Crystal & Space group & Case & Method & Remark & Result & measured \\
\hline
Na3NiO2 & P42/mnm & no spin & PBEsol & - & lattice constant a 5.489 Å; c-axis lattice parameter 6.082 Å; volumetric mass density 2.893 g/cm3; mean nearest-neighbor separation 2.051 Å & - \\
Ga1 In1 S3 & Cmc21 & +0.5% uniaxial strain along [001] & r2SCAN+D3(BJ) & - & lattice constant a 3.758 Å; b lattice parameter 19.18 Å; c-axis lattice parameter 6.184 Å; volumetric mass density 4.183 g/cm3; mean nearest-neighbor separation 2.329 Å; shortest center-to-vertex distance in the In coordination polyhedron 2.544 Å & Ga1 In1 S3 (Cmc21): a = 3.811, b = 19.06, c = 6.194 Å (on the paper's own axes) \\
Pt2Si3 & P63/mmc & at 8 GPa & r2SCAN & - & lattice constant a 3.852 Å; c-axis lattice parameter 11.89 Å; volumetric mass density 10.31 g/cm3; mean nearest-neighbor separation 2.431 Å; shortest center-to-vertex distance in the Pt coordination polyhedron 2.390 Å; longest Pt–neighbour distance in the first coordination sphere 2.675 Å & Pt2Si3 (P63/mmc): a = 3.841, c = 11.924 Å (film, X-ray diffraction) \\
β-O & - & +2% biaxial strain in the (0001) plane & HSE06+D3 & doubtful: two programs disagree under rVV10 & lattice constant a 3.493 Å; c-axis lattice parameter 11.17 Å; mean nearest-neighbor separation 1.210 Å; shortest center-to-vertex distance in the O coordination polyhedron 1.210 Å; longest O–neighbour distance in the first coordination sphere 1.210 Å & unstrained O2 (β, R-3m): a = 3.307, c = 11.256 Å \\
Co4 Sc3 Ta1 & P4/mmm & +2% biaxial strain in the (001) plane & r2SCAN & - & lattice constant a 3.135 Å; c-axis lattice parameter 12.30 Å; volumetric mass density 7.576 g/cm3; mean nearest-neighbor separation 2.653 Å; shortest center-to-vertex distance in the Ta coordination polyhedron 2.596 Å; longest Ta–neighbour distance in the first coordination sphere 2.596 Å & - \\
Cl1 Ga1 S1 & Amm2 & +1.5% biaxial strain in the (001) plane & HSE06+D3 & - & lattice constant a 3.639 Å; b lattice parameter 7.221 Å; c-axis lattice parameter 6.593 Å; volumetric mass density 2.631 g/cm3; mean nearest-neighbor separation 2.147 Å; shortest center-to-vertex distance in the Cl coordination polyhedron 2.124 Å & - \\
Bi1 I1 O1 & - & 2D sheet & r2SCAN & - & lattice constant a 4.006 Å; mean nearest-neighbor separation 2.695 Å; thickness excluding van der Waals radii 6.177 Å; shortest center-to-vertex distance in the Bi coordination polyhedron 2.347 Å; longest Bi–neighbour distance in the first coordination sphere 2.347 Å & - \\
FeMnPtPd2Ni3 & Pm & at 6 GPa & PBEsol & - & lattice constant a 4.507 Å; b lattice parameter 2.638 Å; c-axis lattice parameter 8.476 Å; volumetric mass density 11.66 g/cm3; mean nearest-neighbor separation 2.520 Å; shortest center-to-vertex distance in the Fe coordination polyhedron 2.544 Å & - \\
Ga4AlBN6 & R3 & - & r2SCAN & - & lattice constant a 5.320 Å; c-axis lattice parameter 14.98 Å; volumetric mass density 5.435 g/cm3; mean nearest-neighbor separation 1.783 Å & - \\
ordered Cd0.75Hg0.25Te & Fmm2 & - & HSE06 & - & lattice constant a 9.279 Å; b lattice parameter 9.278 Å; c-axis lattice parameter 13.14 Å; volumetric mass density 6.155 g/cm3; mean nearest-neighbor separation 2.842 Å; shortest center-to-vertex distance in the Cd coordination polyhedron 2.841 Å & - \\
Li1 Ni5 & R32 & no spin & PBEsol & - & lattice constant a 4.239 Å; c-axis lattice parameter 11.96 Å; volumetric mass density 8.043 g/cm3; mean nearest-neighbor separation 2.426 Å & - \\
Ag5 Ti2 & I4/mmm & - & PBEsol & - & lattice constant a 2.863 Å; c-axis lattice parameter 28.33 Å; volumetric mass density 9.081 g/cm3; mean nearest-neighbor separation 2.834 Å & - \\